First-principles data

[LAK] HfZrTiSe6, sheet, -0.75% biaxial strain in its plane: E_strain = 1.308 meV/atom, mean in-plane stress (σ_xx + σ_yy)/2 (negative in compression) = -0.646 N/m
[PET-OMat-S (machine-learned potential)] GeO8Si3 (C2/m, No. 12): cell volume per atom = 8.4 Å³/atom
[DFT-LDA] Re2S3Te (P3m1, No. 156): total magnetic moment per atom = 0.00 μB per atom
[DFT (PBE)] Ge13Sn (Cm, No. 8), -3% equibiaxial strain in (010), other strain components zero: E_strain = 22.27 meV/atom, mean in-plane stress σ_∥ (positive = tensile) = -5.068 GPa
[DFT (PBE)] rubidium tetrafluoroaluminate (P4/mmm, No. 123): cell volume per atom = 14.8 Å³/atom; vs measured: volume = 14.07 Å³/atom (diffraction)
[rVV10] Ga4GeTe7 (P-3m1, No. 164): density of states within about 0.4 eV of the Fermi energy = 0.494 states/eV per atom
[Tersoff (force field)] Ge9Si (R3m), -1.2% biaxial strain in the (0001) plane: cell volume per atom = 21.9 Å³/atom
[DFT (PBEsol)] tantalum pentoxide (Cmmm, No. 65), (100) in-plane biaxial strain of -2%: longest Ta–X distance (X = first-shell neighbor) = 2.170 Å, lattice strain Δd/d_0 of the (100) planes = 1.386 %